Computed values

Ho2Co3Zn12Si2 (R-3m) by DFT-PBE → mean atomic volume 15 A^3/atom
cadmium oxide (CdO) (Fm3̄m) by LDA+U → mean atomic volume 12 A^3/atom [expt.: volume = 12.94 Å³/atom (diffraction)]
Ti3VO8 (Cmmm), -1.2% biaxial strain in the (100) plane by MACE-MPA-0 (machine-learned potential) → mean atomic volume 10 A^3/atom
B2 CoFe (Pm3̄m), at 15 GPa by DFT-r2SCAN → mean atomic volume 11 A^3/atom [expt.: CoFe (Pm-3m) at ambient pressure: volume = 11.66 Å³/atom (diffraction)]
Li₂NbSe₂ (P4̄m2), P-4m2 order with 100% unlike pairs by SevenNet-0 (machine-learned potential) (remark: doubtful: it relaxed to a cell whose proportions differ from the given one's by over 8%) → mean atomic volume 22 A^3/atom
Au3Ag4In5 (P3m1), +1% biaxial strain in the (0001) plane by PBE+D3(BJ) → mean atomic volume 20 A^3/atom
ordered Cd₀.₅Zn₀.₅O (Pmmm) by rev-vdW-DF2 → mean atomic volume 12 A^3/atom
InMn₇O₁₂ (C2/m) by PBE+U → mean atomic volume 11 A^3/atom